Calculations on the Ag-Sn compound Ag3Sn in I4/mmm, tetragonal with r2SCAN+D3(BJ)-ATM yield a calculated band gap of 0.00 eV. Measurements on Ag3Sn (Pmmn) find a band gap of 0 eV (a metal, no gap).
With rVV10, we obtain for a two-dimensional crystal of Ca3Cu2O4Br2 in I4/mmm, tetragonal (layer count 2) a cleavage energy of 0.36 J/m².
Calculations on the (010) surface of V-W compound V4W5 in C2/m, monoclinic (t_film = 6.5 Å) with HSE06 yield a work function of 4.99 eV.
With r²SCAN, we obtain for the (001) surface of Y5SnS4 in I4/m (11.2 Å film) a surface energy of 0.56 J/m².
With LDA, we obtain for Y3Sc3SiSe3S2 in P1, triclinic (remark: doubtful: it includes the strain energy of another functional's geometry) a formation energy of -1.86 eV per atom.
With PBEsol, we obtain for the (101) surface of stishovite (SiO2) (t_film = 9.0 Å) a calculated smallest direct gap of 3.832 eV. In the lab, bulk SiO2 (P42/mnm) shows an optical gap of 8.75 eV (single crystal, 290 K, optical absorption threshold).
Calculations on Hf2As (hafnium arsenide) in P31m, trigonal with r²SCAN yield a lattice constant a of 7.255 Å and a lattice constant c of 3.762 Å.
With r2SCAN+rVV10, we obtain for the Rb2PdCl3I (110) surface in Amm2, orthorhombic (t_film = 10.3 Å) an electron affinity of 3.95 eV.